Compound	Symmetry	Case	Method	Remark	Result	observed
alpha-Sn	Fd-3m	-	MACE-MPA-0 (machine-learned potential)	-	volume 35.8 Å³/atom	volume = 34.19 Å³/atom (diffraction)
ZrSnCa2O6	Fm-3m, No. 225	pressure: 5 GPa	rigid-ion Morse (force field)	without LO-TO splitting	highest zone-center phonon 1038 cm-1	-
SnTiSr2O6	Fm-3m, No. 225	-	DFT-PBE	-	hole mass (harmonic mean over directions) 1.131 m_e	-
heptascandium decachloride (Sc7Cl10)	C2/m, No. 12	biaxially strained by -0.5% in the (001) plane	DFT-PBEsol	-	longest distance from Sc to its first shell of neighbours 2.657 Å; strain normal to the (001) plane 0.344 %	-
BST 50/50 (BaSrTi2O6)	Pmm2, No. 25	-	DFT-PBEsol	-	theoretical band gap 1.79 eV	Ba0.5Sr0.5TiO3 (alloy, Pm-3m): optical gap = 3.2 eV (film, spin-coated at 8000 rpm on Si, annealed at 850 C, Tauc plot from reflectance)
ZnCdSSe	P3m1, No. 156	-	DFT-PBEsol	-	volume 23.5 Å³/atom	-
rock-salt calcium monoselenide	-	-	HSE06@PBE	-	theoretical smallest direct gap 4.122 eV	smallest direct gap = 4.9 eV
FeNi	P4/mmm, No. 123	-	DFT-PBE	-	density of states within about 0.2 eV of the Fermi level 1.095 states/eV per atom; spin polarisation near the Fermi level -45.64 %; largest spin moment on one atom 2.378 μB	FeNi (alloy, Fm-3m): ordered moment = 2.6 μB (for Fe, neutron diffuse scattering)
Pb2ZrTiO6	R3m	-	SevenNet-l3i5 (machine-learned potential)	-	formation energy -2.36 eV/atom	-
AlGa5As6	R3, No. 146	biaxially strained by +2.4% in the (0001) plane	DFT-PBEsol	-	volume 23.6 Å³/atom	-
disilver tungstate (Ag2WO4)	Fd-3m, No. 227	in the Na2WO4 lattice	SevenNet-l3i5 (machine-learned potential)	-	lowest optical phonon at the zone centre (negative if imaginary) 38.03 cm⁻¹	-
Ru2CaPbO6	I-42m, No. 121	-	DFT (r2SCAN)	-	magnetic moment 0.40 μB/atom	-
HgMg3O4	Cmmm, No. 65	-	SCAN	-	volume 10.7 Å³/atom	-
MoW2HfN2	P4mm, No. 99	-	DFT (LDA)	-	volume 12.1 Å³/atom	-
B3 aluminum monophosphide	-	biaxially strained by +1.2% in the (110) plane	GW (G0W0@PBE)	-	theoretical smallest direct gap 3.732 eV	unstrained AlP (F-43m): smallest direct gap = 3.6 eV (298 K, at zone centre)
GaIn3PSb3	Pmm2, No. 25	biaxially strained by +2.25% in the (001) plane	DFT-PBE	-	energy relative to the unstrained cell 6.134 meV/atom; mean in-plane stress, positive in tension 1.296 GPa	-
TiZr3N4	Pm-3m, No. 221	-	DFT-PBE	-	density of states within about 0.2 eV of the Fermi level 0.399 states/eV per atom	-
cobalt distannide (CoSn2)	I4/mcm, No. 140	biaxially strained by +3% in the (001) plane	DFT-PBE	-	theoretical band gap 0.00 eV	-
Mg3S2Se	Cm, No. 8	-	MACE-MPA-0 (machine-learned potential)	-	volume 24.5 Å³/atom	-
BAs	P63/mmc	-	GFN1-xTB (tight binding)	doubtful: it relaxed to a cell whose proportions differ from the given one's by over 8%	density of states within about 0.2 eV of the Fermi level 0.412 states/eV per atom; mean Fermi velocity 9.156 10⁵ m/s; energy relative to the zinc blende structure 993.9 meV/atom	-
TiGe	P6_3/mmc, No. 194	-	DFT (LDA)	-	volume 20.3 Å³/atom	-
Ni4PdCoFe2	Pmmm, No. 47	-	DFT-PBEsol	-	magnetic moment 1.29 μB/atom	-
InB3N2As2	Pmm2, No. 25	-	rVV10	-	theoretical band gap 0.00 eV	-
ZnCd2CaO4	P3m1, No. 156	-	SevenNet-l3i5 (machine-learned potential)	-	lowest optical phonon at the zone centre (negative if imaginary) 42.11 cm⁻¹	-
Li2P3	C2/m	-	GW (G0W0@PBE)	-	theoretical smallest direct gap 1.531 eV	-
WTiO5	Amm2, No. 38	+4.5% strain along the [001] axis, no transverse cell relaxation	DFT-PBE	-	energy relative to the unstrained cell 18.76 meV/atom; uniaxial stress, positive in tension 9.105 GPa	-
ZrPbLa2O6	R-3, No. 148	-	SevenNet-l3i5 (machine-learned potential)	-	elastic constant C44 34.22 GPa; Poisson's ratio (Hill average) 0.310; longitudinal speed of sound in a polycrystal 4.575 km/s; transverse speed of sound in a polycrystal 2.402 km/s; elastic Debye temperature 311.2 K	-
Mo2S3Se	Pmm2, No. 25	biaxially strained by +2.4% in the (010) plane	PBE+D3(BJ)	-	volume 18.6 Å³/atom	-
Hg3CdSe2Te2	Pm, No. 6	biaxially strained by -3.6% in the (001) plane	DFT-PBEsol	-	theoretical band gap 0.00 eV	-
sodium metagermanate (Na2GeO3)	Cmc2_1, No. 36	-	DFT-PBEsol	-	volume 14.0 Å³/atom	volume = 13.78 Å³/atom (diffraction)
AlCu	P-1	-2% uniaxial strain along [001]	DFT (r2SCAN)	-	lattice constant a 4.070 Å; lattice constant b 6.340 Å; lattice constant c 6.206 Å; density 5.546 g/cm³; mean distance to the nearest neighbour 2.430 Å; shortest distance from Al to its first shell of neighbours 2.368 Å	unstrained AlCu (η, C2/m): density = 5.31 g/cm³
Al5In2AsSb4P2	Cm, No. 8	+0.5% uniaxial deformation along [100]	DFT-PBEsol	-	lattice constant a 18.48 Å; lattice constant b 4.221 Å; lattice constant c 10.38 Å; density 4.376 g/cm³; mean distance to the nearest neighbour 2.525 Å; shortest distance from P to its first shell of neighbours 2.397 Å	-